Simulation summary

HSE06 predicts that MgZnSeTe (Pmm2, orthorhombic) (+1% equibiaxial strain in (001)) has a theoretical smallest direct gap of 2.237 eV.
rev-vdW-DF2 predicts that Ge$_4$SSe$_3$ (P$\bar{1}$, triclinic) has a mass per unit volume of 5.099 g cm⁻³, an average nearest-neighbor distance ⟨d$_{NN}$⟩ of 2.525 angstrom, a lattice parameter a of 5.804 angstrom, a lattice constant b of 5.806 angstrom and a cell length c of 11.55 angstrom.
r2SCAN gives K$_2$OsBr$_6$ (Fm$\bar{3}$m, cubic) a N(E) within ~0.2 eV of E$_F$ of 0.532 states/eV per atom, a spin polarisation of the electronic states near the Fermi level of -100 % and a maximum local spin moment of 1.502 Bohr magnetons.
HSE06 predicts that HfSnTi$_2$O$_8$ (P2, monoclinic) has a theoretical band gap E$_g$ of 4.80 eV.
LDA predicts that SnSSe (P2/m, monoclinic) has a theoretical smallest direct gap of 0.767 eV.
EAM (force field) gives AgCu (P3m1, trigonal) a mean atomic volume of 14.6 A^3/atom.
HSE06 predicts that Pb$_8$S$_7$Se (P2/m, monoclinic) (+1.5% equibiaxial strain in (001)) has a theoretical smallest direct gap of 0.788 eV.
PBE predicts that ZrSiO4 (P-421m) has a mass per unit volume of 4.857 g cm⁻³, an average nearest-neighbor distance ⟨d$_{NN}$⟩ of 1.847 angstrom, a lattice parameter a of 4.549 angstrom, a cell length c of 6.057 angstrom and an average Zr-site bond length (6 nearest neighbors) of 2.094 angstrom. In the lab, ZrSiO4 (phase not stated) shows a density of 4.7 g/cm³.
LDA gives h-BN (+3% strain applied along the [1$\bar{1}$00] axis) a strain energy per atom of 19.66 meV per atom and an axial stress under uniaxial loading (tensile positive) of 25.13 GPa.
HSE06 predicts that InSbSeTe2 (Cm) (on the lattice of BiSbSeTe2) (remark: doubtful: the step to a band edge, which was taken from another method's bands, may not hold here) has a theoretical smallest direct gap of 0.467 eV.
PET-OMat-S (machine-learned potential) gives Cd$_4$Mg$_2$S$_3$Se$_3$ (P3m1, trigonal) an E$_{form}$ of -0.86 eV atom⁻¹.
PBE gives La$_3$TiO$_6$ (Pm, monoclinic) a total magnetic moment per atom of 0.10 μB/atom.
PBEsol predicts that PdFe (Pm-3m) (remark: not the ground state) has a mass per unit volume of 9.922 g cm⁻³, an average nearest-neighbor distance ⟨d$_{NN}$⟩ of 2.603 angstrom, a lattice parameter a of 3.006 angstrom and an average Pd-site bond length (8 nearest neighbors) of 2.603 angstrom.
PBEsol predicts that Ta$_4$WC$_5$ (C2/m, monoclinic) has a mean atomic volume of 10.8 A^3/atom.
PBEsol gives an isolated sheet of WMoTe$_4$ a N(E) within ~0.2 eV of E$_F$ of 0.199 states/eV per atom.
PBE predicts that BaCaNb$_2$O$_6$ (P4/mmm, tetragonal) has a lowest q = 0 optical phonon frequency ν$_{opt}$ (minus sign if imaginary) of -88.79 1/cm.
PBE+rVV10L gives hcp Sn (P6$_3$/mmc, hexagonal) a N(E) within ~0.2 eV of E$_F$ of 0.522 states/eV per atom.
PBEsol gives Ga$_4$AlAs$_5$ (Imm2, orthorhombic) (-2.25% strain applied along the [100] axis) a first-shell Ga bond distance (max.) of 2.465 angstrom and an average transverse strain of 0.548 %.
r2SCAN predicts that Ru (Im$\bar{3}$m, cubic) has a mean atomic volume of 14.0 A^3/atom. In the lab, Ru (P63/mmc) shows a volume of 13.57 Å³/atom (diffraction).
MACE-MPA-0 (machine-learned potential) gives Zr$_6$TiTe$_2$ (P$\bar{6}$2m, hexagonal) a G$_{VRH}$ of 40.75 GPa, a VRH Young's modulus of 108.5 GPa, a single-crystal elastic constant C11 of 152.9 GPa, a single-crystal elastic constant C12 of 83.47 GPa, a single-crystal elastic constant C13 of 87.59 GPa and a single-crystal elastic constant C33 of 144.3 GPa.
PBE+D3(BJ) gives TaW2SnSe3S5 (P3m1) (remark: doubtful: the k-mesh, or the interpolation on it, may be too coarse) a cell length c of 24.95 angstrom, a mass per unit volume of 7.445 g cm⁻³ and an average nearest-neighbor distance ⟨d$_{NN}$⟩ of 2.505 angstrom.
LAK gives B6N5As (Cm) a theoretical smallest direct gap of 1.728 eV.
r2SCAN+D3(BJ) predicts that orthorhombic SiS$_2$ has an E$_{form}$ of -0.81 eV atom⁻¹. In experiments on it, the formation enthalpy is -250 kJ/mol (298 K, thermochemical tables).
CHGNet 0.3.0 (machine-learned potential) gives Na$_3$Ag$_2$ (P4/mmm, tetragonal) (at p = 1 GPa) a mean atomic volume of 24.3 A^3/atom.
PET-OMAD-S (machine-learned potential) gives Mg$_2$Ni$_3$O$_8$ (P6$_3$mc, hexagonal) a lowest q = 0 optical phonon frequency ν$_{opt}$ (minus sign if imaginary) of 87.63 1/cm.
Tersoff (force field) gives SiGe (Pmma) (remark: without LO-TO splitting) a highest Γ-point phonon frequency of 511 1/cm. In the lab, Si0.5Ge0.5 (diamond-type random alloy, Fd-3m) shows a highest zone-centre phonon of 490 cm⁻¹ (film, 300 K, Raman scattering).
r2SCAN predicts that Al$_3$PAsSb (P3m1, trigonal) has a mean atomic volume of 24.1 A^3/atom.
MACE-MPA-0 (machine-learned potential) gives WMnCo$_2$P$_2$ (Pmn2$_1$, orthorhombic) (+2% equibiaxial strain in (100)) a mean atomic volume of 11.8 A^3/atom.
PET-OMat-S (machine-learned potential) gives ScAl (Fd$\bar{3}$m, cubic) a mean atomic volume of 19.6 A^3/atom.
PBE gives Pb$_4$S$_3$Se (R$\bar{3}$m, rhombohedral) (-0.8% strain applied along the [0001] axis) (remark: without LO-TO splitting) a highest Γ-point phonon frequency of 222 1/cm.
RPBE gives CsCl-type BeNi a N(E) within ~0.2 eV of E$_F$ of 0.504 states/eV per atom and a mean magnitude of the group velocity on the Fermi surface of 4.409 10⁵ m/s.
MS2 predicts that MgMnSeTe (Pmm2, orthorhombic) has an electron effective mass m* of 0.53 m_0.